Calculated properties

We ran PBE on a neutral Li interstitial in Si3Sn (P-4m2) (under +1.6% of biaxial strain in the (001) plane, 32-atom cell) and found that its max. displacement of host atoms is 0.043 Å. We ran LDA on a neutral Se-on-Te antisite (site 2 of 2) in Sb4SSe3Te2 (P1) (30-atom cell, from the pure elements) (remark: doubtful: it includes the strain energy of another functional's geometry) and found that its E_form is -0.1 eV. We ran r2SCAN on substitutional tungsten on the niobium site (W_{Nb}) in NbTaC (#156) (sublattice concentration 1/9) and found that its lattice parameter a is 3.118 Å, its cell parameter along the c axis is 4.942 Å, its average bond length at the dopant site (3 nearest neighbors) is 2.156 Å and its relative change in volume per atom is -0.751 %. We ran r2SCAN on the (110) surface of RbNaF2 (P4/mmm) (5.3 Å film) and found that its surface energy is 0.1 J m⁻². When a (010) film of CoCuSi2 (about 12 Å thick (on the ordered crystal's own axes), with Pd for the outermost Cu) is calculated with PBE, the calculated energy gap is 0.0 eV. When CrTiCl6 (#5) is calculated with rev-vdW-DF2, the formation energy per atom is -1.5 eV atom⁻¹. When a (11-20) slab of In5Sb4Bi (#160) (thickness t = 4.6 Å) is calculated with PBEsol, the calculated lowest direct bandgap is 1.262 eV. When a neutral niobium vacancy (V_{Nb}) in WC-type NbN (36-atom simulation cell, -0.5% equibiaxial strain parallel to (0001)) is calculated with PBE, the density of electronic states g(E) within roughly 0.4 eV on either side of the Fermi level is 0.214 states/eV per atom. We ran r2SCAN on Nb6AlIn (Pm-3) and found that its mass density is 8.058 g/cc, its mean nearest-neighbor separation is 2.625 Å, its lattice parameter a is 5.243 Å, its average nearest-neighbor distance around Al (CN = 12) is 2.909 Å and its average nearest-neighbor distance around In (CN = 12) is 2.953 Å. We ran HSE06@PBE on a (001) slab of low cristobalite (SiO2) (thickness t = 8.6 Å) and found that its calculated energy gap is 5.7 eV. Experiment gives bulk SiO2 (hexagonal, P3121) a band gap of 8.9 eV (direct). When Mo6TaTi (#123) is calculated with MS2, the density of electronic states g(E) within roughly 0.4 eV on either side of the Fermi level is 0.628 states/eV per atom. We ran PBE on a (11-20) slab of Cr2NCl (#156) (thickness t = 6.3 Å) (remark: doubtful) and found that its density of electronic states g(E) within roughly 0.2 eV on either side of the Fermi level is 0.790 states/eV per atom. When a (001) slab of CrB-type VB (thickness t = 8.9 Å) is calculated with SevenNet-0 (machine-learned potential), the surface energy is 3.3 J m⁻². When a (010) slab of TiO2 (#62) (thickness t = 9.2 Å) is calculated with r2SCAN, the CBM depth below vacuum is 4.1 eV. In the lab, TiO2 (phase not stated) shows an electron affinity of 4.1 eV (from conduction band minimum versus vacuum). We ran HSE06@PBE on a free-standing 2D crystal of ordered Mg0.5Zn0.5Cl2 (#12) (layer count 1) and found that its CBM depth below vacuum is 2.9 eV. When a (001) slab of ordered In0.5Ga0.5Bi (#115) (thickness t = 4.8 Å) is calculated with vdW-DF-cx (remark: doubtful: it includes the strain energy of another functional's geometry), the surface energy is 0.4 J m⁻². We ran r2SCAN on a (110) slab of zinc-blende AlN (thickness t = 9.3 Å) and found that its IP is 5.9 eV. In the lab, AlN (P63mc) shows an ionisation energy of 9.5 eV (air-exposed epitaxial film, unchanged after sputter and anneal, synchrotron ARUPS). When a free-standing 2D crystal of CuI-V (number of layers: 5) is calculated with PBE+D3(BJ), the calculated energy gap is 1.6 eV. Experimentally, bulk CuI (sphalerite, F-43m) has a band gap of 3.06 eV (298 K). When C15 Zn2Hf is calculated with PBEsol, the lattice parameter a is 7.236 Å. Measurements on it find a = 7.32 Å (diffraction). We ran PBEsol on HfTiSi2 (Pmn21) and found that its V/N is 16 Å3/atom. We ran rev-vdW-DF2 on a free-standing 2D crystal of alpha-SnO (#129) (number of layers: 3) and found that its mean nearest-neighbor separation is 2.245 Å, its out-of-plane distance between the outermost atoms is 12.16 Å and its average interlayer spacing is 4.905 Å. When a free-standing 2D crystal of Sn2GeTe4Se2 is calculated with r2SCAN, the electron work function is 5.4 eV. When Ti2Si3C5 (#156) is calculated with SevenNet-0 (machine-learned potential), the stiffness matrix element C44 is 23.43 GPa. We ran HSE06@PBE on Pb2KCsBr6 (#38) and found that its calculated energy gap is 2.6 eV.